Simulation summary

PET-OMat-S (machine-learned potential) run on CoFe2MnNi8 (Pmm2), uniaxially strained by +2.4% along [010] finished: volume = 11.2 Å³/atom
PBE+D3(BJ) run on H4Mg3Se5 (P-3m1), external pressure of 6 GPa finished: volume = 15.6 Å³/atom
DFT-PBE run on B1 hafnium carbide finished: volume = 12.6 Å³/atom
rev-vdW-DF2 run on Al6NbW (P4/mmm), external pressure of 4 GPa finished: volume = 15.1 Å³/atom
rigid-ion Morse (force field) run on TiGeSiO6 (P2) finished: volume = 16.6 Å³/atom
MACE-MPA-0 (machine-learned potential) run on CdGe2O6Zn (R3) finished: volume = 11.1 Å³/atom
DFT-PBEsol run on CdS2Zn (P3m1) finished: volume = 21.9 Å³/atom
GFN1-xTB (tight binding) run on As2B4NP (Pmm2) finished: volume = 14.2 Å³/atom
PET-OMAD-S (machine-learned potential) run on Hf3Zr3N4 (C2/m), +3% uniaxial strain along [001] finished: volume = 14.1 Å³/atom
r2SCAN+rVV10 run on Al2N3Y (P-3m1) finished: volume = 10.3 Å³/atom
MS2 run on rock-salt aluminum arsenide finished: volume = 18.0 Å³/atom [experiment: AlAs (F-43m): volume 22.67 Å³/atom (diffraction)]
DFT-PBE run on CoGeHo2Si3 (Cmcm) finished: volume = 18.6 Å³/atom
DFT-PBE run on 4H-silicon carbide (P6_3mc), uniaxially strained by +2% along [0001] finished: volume = 10.7 Å³/atom [experiment: unstrained SiC (R3m): volume 10.35 Å³/atom (diffraction)]
DFT-PBEsol run on O3-NaCrO2 (R-3m), -3% uniaxial strain along [1-100] (remark: not the ground state) finished: volume = 10.0 Å³/atom
AM05 run on Be2Ge2ScTa (P-3m1), external pressure of 4 GPa finished: volume = 13.6 Å³/atom
PBE+D3(BJ) run on BiIn3SeTe5 (Cm) finished: volume = 30.0 Å³/atom
PBE+D3(BJ) run on SbNbP2Cl2 (P-6m2), at 2 GPa finished: volume = 22.4 Å³/atom
DFT-PBEsol run on AlSb (Cmcm), +1.5% uniaxial strain along [010] finished: volume = 23.1 Å³/atom [experiment: unstrained AlSb (F-43m): volume 28.86 Å³/atom (diffraction)]
DFT-PBE run on PdPtSi2 (Pmc2_1), (010) biaxial strain, ε = +2.4% finished: volume = 15.6 Å³/atom
DFT-PBEsol run on Co2O4PbPd (P2/m), uniaxially strained by +0.75% along [010] finished: volume = 11.3 Å³/atom
DFT-PBE run on Ca2Co2Ga (C2/c) finished: volume = 19.4 Å³/atom
rigid-ion Morse (force field) run on GeO8Si3 (P2/m) finished: volume = 8.6 Å³/atom
PET-OMat-S (machine-learned potential) run on Au3Cu4PdSn4 (Amm2), uniaxially strained by -2.25% along [100] finished: volume = 18.2 Å³/atom
DFT (LDA) run on alpha-lithium gallate (R-3m) finished: volume = 8.7 Å³/atom [experiment: LiGaO2 (Pna21): volume 10.75 Å³/atom (diffraction)]